Computed values

According to DFT-r2SCAN, La4PtAu3 (space group Pmm2, No. 25) has a cell volume per atom of 27.1 Å3/atom.

As measured, Ca2Cu[B(OH)4]2(OH)4 (P-1) has a volume of 8.40 Å³/atom (298 K, diffraction). According to DFT-r2SCAN, henmilite Ca2Cu[B(OH)4]2(OH)4 (space group P-1, No. 2) has a cell volume per atom of 8.2 Å3/atom.

At the DFT-r2SCAN level, TiMoB (space group Cmcm, No. 63) shows a cell volume per atom of 12.2 Å3/atom.

At the DFT-r2SCAN level, K2PbP2O7 (space group P-1, No. 2) shows a cell volume per atom of 15.0 Å3/atom.

Measurements on RbGeBr3 (Pna21) find a volume of 34.80 Å³/atom (diffraction). According to r2SCAN+rVV10, RbGeBr3 (space group R3m, No. 160) has a cell volume per atom of 33.6 Å3/atom.

According to r2SCAN+rVV10, Gd2TeSe2 (space group Immm) has a cell volume per atom of 32.7 Å3/atom.

Experiment gives SrRuO3 (Pnma) a volume of 12.08 Å³/atom (diffraction). According to DFT-r2SCAN, SrRuO3 (space group Cm, No. 8) has a cell volume per atom of 12.8 Å3/atom.

According to r2SCAN+rVV10, NaTlTe2 (space group P-6m2, No. 187) has a cell volume per atom of 35.0 Å3/atom.